Crystal; Space group; Case; Theory; Remark; Result; measured
mullite-type Bi2Ga4O9; -; -; vdW-DF3-opt2; -; formation energy -1.79 eV per atom; -
cubic BAs; F-43m; -; LAK; without LO-TO splitting; highest-frequency Γ mode without LO–TO splitting 701 1/cm; highest zone-centre phonon = 698 cm⁻¹ (zinc blende, single crystal, 294 K, Raman spectroscopy)
monoclinic NiP2; C2/c; -; PBE0; -; calculated band-gap energy 1.79 eV; band gap = 0.5 eV (monoclinic, polycrystal, thermal gap, extrapolated to 0 K, resistivity versus temperature)
Mg2Cu; Fddd; -; r2SCANh; -; formation energy -0.10 eV per atom; formation enthalpy = -28.65 kJ/mol (calorimetry)
CsYTe3O8; R-3; -; r2SCAN+D4; -; formation energy -1.86 eV per atom; -
palmierite-type tristrontium phosphate; -; -; r2SCAN, Reuss's bound at 300 K; -; bulk modulus 88 GPa; bulk modulus = 89.5 GPa (powder, room-temperature synchrotron XRD in multianvil press to 20 GPa)
fcc gold; -; -; OFR2; -; bulk modulus 166 GPa; bulk modulus = 165 GPa
GdAlO3 perovskite; Pnma; -; r2SCAN+D3; -; "a 5.283 Å; length of lattice vector b 7.419 Å; unit-cell parameter c 5.233 Å"; a = 5.29, b = 7.44, c = 5.25 Å (powder XRD, on the paper's own axes)
Heusler GaMnRu2; Fm-3m; -; LAK; -; formation energy -0.34 eV per atom; -
cubic O7Sn2Ta2; Fd-3m; -; vdW-DF2; -; volume per atom 14.7 Å3/atom; volume = 13.04 Å³/atom (diffraction)
B1 baria; -; -; AM05; -; a 5.513 Å; a = 5.53 Å (rock salt)
tetragonal spinel lithium zinc niobate; -; -; r2SCANh; -; calculated band-gap energy 4.36 eV; -
perovskite YbFO; -; -; HSE06; of the electrons alone, at long wavelengths; "refractive index n 2.24; n_max − n_min 0.0413"; size of the birefringence = 0.042 (orthorhombic perovskite, at 633 nm)
monoclinic CsLaO12P4; P21; -; revPBE; -; "a 7.397 Å; length of lattice vector b 9.521 Å; unit-cell parameter c 9.082 Å; β 99.62 deg"; -
orthorhombic europic fluoride; Pnma; -; revPBE; it relaxed far from the starting structure; Eu spin magnetic moment ms 5.89 Bohr magnetons; -
CsErZnTe3; Cmcm; -; PBE; -; "a 4.415 Å; length of lattice vector b 17.347 Å; unit-cell parameter c 11.668 Å"; a = 4.36, b = 16.706, c = 11.534 Å (153 K, diffraction, on the paper's own axes)
spinel manganous ferrite; Fd-3m; -; r2SCAN+rVV10; -; magnetic moment 0.71 μB per atom; saturation moment per atom = 0.643 μB (spinel, powder, 4.2 K, at 10 kOe, quenched from 1300 C, slight excess oxygen)
Bi2I4O13; P212121; -; r2SCAN, corrected for spin-orbit coupling; -; formation energy -0.54 eV per atom; -
tetragonal MnO4Pb2; P-421c; -; r2SCAN0; -; calculated minimum direct band gap 3.58 eV; -
monoclinic S3SnTl2; C2/m; -; optB86b-vdW; -; formation energy -0.43 eV per atom; -
kyawthuite (bismuth antimonate); -; -; optB88-vdW; -; "a 12.105 Å; length of lattice vector b 4.986 Å; unit-cell parameter c 5.538 Å; β 106.07 deg"; b = 4.878 Å (single crystal, single-crystal XRD, on the paper's own axes)
defect chalcopyrite HgGa2S4; I-4; on the r2SCAN structure; mBJ; -; calculated minimum direct band gap 2.72 eV; smallest direct gap = 2.84 eV
cubic Ni2SnTi; Fm-3m; -; r2SCAN+D4; -; volume per atom 13.8 Å3/atom; volume = 14.11 Å³/atom (diffraction)
half-Heusler MnPtSn; -; -; PBE; -; a 6.217 Å; a = 6.264 Å (diffraction)
hexagonal Mo3O8Zn2; P63mc; r2SCAN+U relaxed structure; G0W0 and the Bethe-Salpeter equation, for the lowest exciton, which may be dark or indirect; -; calculated Eg (optical) 1.97 eV; band gap = 1.75 eV (polar hexagonal A2Mo3O8 (kamiokite type), single crystal, optical transmittance)
normal spinel magnesium aluminium oxide; -; -; SCAN; -; "orientation-averaged shear modulus G 108 GPa; tensile modulus (isotropic) 277 GPa; ν_iso 0.276; second-order elastic constant C11 291 GPa; second-order elastic constant C12 164 GPa; second-order elastic constant C13 164 GPa"; shear modulus = 108.5 GPa (spinel, 298 K), Young's modulus = 260 GPa (spinel, 298 K), Poisson's ratio = 0.26 (spinel, polycrystal, 293 K), C11 = 282 GPa (spinel, 298 K), C12 = 153 GPa (spinel, single crystal, 298 K)
α-hexaboron monoxide; -; -; RPBE; -; formation energy -0.66 eV per atom; -
orthorhombic iron(III) oxychloride; Pmmn; -; revPBE+D3; D3 may have made this false; volume per atom 16.3 Å3/atom; volume = 16.47 Å³/atom (diffraction)
monoclinic antimony telluride iodide; C2/m; -; PBE; -; formation energy -0.23 eV per atom; formation enthalpy = -55.9 kJ/mol (at 298 K, by electromotive force measurements)
rock-salt EuS; Fm-3m; -; optB88-vdW; -; a 5.831 Å; a = 5.957 Å (NaCl type (B1))
monoclinic GeS3Sn; P21/c; after r2SCAN+rVV10 structural relaxation; HLE17; -; calculated band-gap energy 1.76 eV; band gap = 2.23 eV
1T-NiTe2; P-3m1; -; B3LYP; -; Ni spin magnetic moment ms 0.51 Bohr magnetons; -